Compound  Symmetry  Case  Method  Result  measured
Ba2La2Cu2HgSiO10  Fmm2  -  r2SCAN meta-GGA  calculated band gap Eg 0.36 eV  -
rhombohedral Cl9Cs3Mo2  R3m, #160  -  r²SCAN+U  average volume per atom 31.0 Å³ per atom  Cl9Cs3Mo2 (P63/mmc): volume = 29.07 Å³/atom (diffraction)
hexagonal AsCoFe  P-62m, #189  -  r2SCAN meta-GGA  formation enthalpy -0.03 eV per atom  -
IrTe  P63/mmc  -  r2SCAN meta-GGA  magnetic moment per atom 0.00 μB/atom  -
tetragonal MnNbO4  I4_1md, #109  transition: Curie  PBE+U linear response, Monte Carlo  Curie temperature from linear-response exchange parameters 122 K  -
hexagonal AgGePr  P6_3mc, #186  -  DFT (PBE)  formation enthalpy -0.61 eV per atom  -
tetragonal AlFe2Pt2  I4/mmm, #139  -  r2SCAN meta-GGA  maximum atomic magnetic moment μ_max 3.04 μB; saturation magnetic polarisation Js 0.00 T; absolute value of the spin polarization at EF 0.0 %; lowest energy among non-FM spin configurations, referenced to FM -16 meV per magnetic atom  -
hexagonal AsTe3Zr4  P-6m2, #187  -  r2SCAN meta-GGA  magnetic moment per atom 0.07 μB/atom  -